First-principles data

Ga₂Al₂N₃P in No. 35, +1% biaxial strain in the (001) plane by HSE06 -> calculated direct band gap 0.951 eV
InGaS₃ in No. 11 by rVV10 -> calculated direct band gap 1.633 eV [observed: InGaS3 (P61): band gap 2.73 eV (imaging spectroscopic ellipsometry)]
InGaSSe in No. 186 by r2SCAN+D3(BJ) -> calculated direct band gap 1.105 eV
OF2 in I41/amd by DD-r2SCANH -> calculated direct band gap 12.28 eV
SrCaO2 in R-3m, -1.5% biaxial strain in the (11-20) plane by PBEsol -> calculated direct band gap 3.400 eV
Ba2SrAl2O6 in C2/m by HSE06 -> calculated direct band gap 4.272 eV
HfSi₂GeO₈ in No. 35, at 4.5 GPa by r2SCAN-L -> calculated direct band gap 3.079 eV
zirconium diselenide (ZrSe₂) in No. 166, -0.75% biaxial strain in the (0001) plane by HSE06+D3 -> calculated direct band gap 1.825 eV, total energy per atom referenced to zero strain 1.012 meV atom⁻¹, average in-plane normal stress (+ tensile, − compressive) -1.019 GPa [observed: unstrained ZrSe2 (P-3m1): smallest direct gap 1.61 eV]
Zn₂Sn₂S₃Se in No. 160 by r²SCAN (remark: doubtful: it relaxed to a cell whose proportions differ from the given one's by over 8%) -> calculated direct band gap 1.661 eV
Rb₄SSe in No. 123, +1% biaxial strain in the (001) plane by HSE06 -> calculated direct band gap 2.766 eV, total energy per atom referenced to zero strain 0.675 meV atom⁻¹, average in-plane normal stress (+ tensile, − compressive) 0.310 GPa
InAlPAs in No. 25, -0.75% uniaxial strain along [001] by r²SCAN -> calculated direct band gap 1.351 eV
zinc molybdate (ZnMoO₄) in No. 88, at 12 GPa by PBEsol+U (remark: doubtful: it relaxed to a cell whose proportions differ from the given one's by over 8%) -> calculated direct band gap 1.624 eV [observed: ZnMoO4 (wolframite, P2/c) at ambient pressure: band gap 3.22 eV]
YInW₂O₈ in No. 164 by LDA -> calculated direct band gap 4.228 eV
K₂ClBr in No. 123 by PBEsol -> calculated direct band gap 4.638 eV
Zn₅STe₄ in No. 160 by DD-r2SCANH -> calculated direct band gap 1.683 eV
MgInAlSe4 in I-4, +1.5% biaxial strain in the (110) plane, other dimensions held by r2SCAN+D3(BJ) -> calculated direct band gap 2.341 eV
Be₂SSe in No. 122, at 8 GPa by HSE06 -> calculated direct band gap 3.531 eV
ZrTi₂Ni₃Si₃ in No. 156, -1.5% biaxial strain in the (0001) plane by HSE06 -> calculated direct band gap 1.391 eV
Mg₂ZnN₂ in No. 139, -1% uniaxial strain along [100] by PBE0-1/3 -> calculated direct band gap 2.615 eV
CuAu-ordered GaAlN2 in P-4m2, at 10 GPa by LDA -> calculated direct band gap 3.162 eV
RbZnSb in No. 187, on the lattice of KZnSb by SCAN0 -> calculated direct band gap 2.065 eV
cubic lutetium pyrogermanate by HISS+SOC -> calculated direct band gap 6.536 eV
AgLi₂LaP₂ in No. 164 by evGW@r2SCAN -> calculated direct band gap 0.780 eV
CuZn2AlSe4 in I-42m by HSE06 -> calculated direct band gap 2.248 eV
lanthanum fluorosulfide (LaSF) in No. 166 by HSE06 -> calculated direct band gap 3.950 eV [observed: LaSF (P4/nmm): band gap 2.8 eV (optical absorption edge)]
K₄H₂ClBr in No. 10, at 8 GPa by TASK -> calculated direct band gap 6.641 eV
Cs₂HgGeCl₆ in No. 225 by optB88-vdW -> calculated direct band gap 1.532 eV
Zn₇S₆Se in No. 160 by HSEsol+SOC -> calculated direct band gap 2.478 eV
Hg2SnTe2Se2 in P2, at 6 GPa by mBJ -> calculated direct band gap 0.561 eV
3C-silicon carbide, +1% biaxial strain in the (110) plane by HSE06 -> calculated direct band gap 5.569 eV [observed: unstrained SiC (3C, F-43m): smallest direct gap 6.0 eV (298 K)]
CsKNb₂O₆ in No. 160 by PBEsol -> calculated direct band gap 2.635 eV
BaPbO3 in C2/m by DSH -> calculated direct band gap 3.718 eV